Computed values

We ran PBE0-1/3 on Hg2 Sn1 Te5 Zn2 (space group R3m) and found that its calculated band gap is 1.8 eV.
We ran DFT (PBEsol) on Cu1 S7 Sn1 Y3 (space group P63) ((0001)-plane biaxial strain: +1%) (remark: without LO-TO splitting) and found that its maximum zone-center phonon frequency (no LO-TO splitting) is 394 cm⁻¹.
We ran DD-RSH-CAM on HgO (space group P3221) and found that its calculated band gap is 2.6 eV. Experimentally, HgO (Pnma) has a band gap of 2.2 eV (at an unstated temperature).
We ran DFT (r2SCAN) on Ti8Mo2CuNi (space group I4/mmm) and found that its volumetric mass density is 6.233 g cm⁻³, its mean NN distance is 2.673 Å, its a is 4.424 Å, its cell parameter along the c axis is 18.98 Å and its average nearest-neighbor distance at the 8-coordinate Cu site is 2.659 Å.
We ran DFT (r2SCAN) on PbAsO2I (space group Cmcm) and found that its maximum zone-centre vibrational frequency of the computational cell is 586.3 cm⁻¹.
When Co2AlGe (space group P4/mmm) (on the lattice of Co2AlSi) is calculated with HSE12s, the calculated band gap is 0.0 eV.
When Pd1 Sb1 Sr1 (space group P-6m2) (+3% uniaxial strain parallel to [1-100]) is calculated with DFT (PBEsol), the volume per atom is 26 Å^3/atom.
When Ca1 F6 K1 Sc1 (space group P-6) is calculated with DFT (r2SCAN), the θ_D from the mean sound velocity is 486.2 K.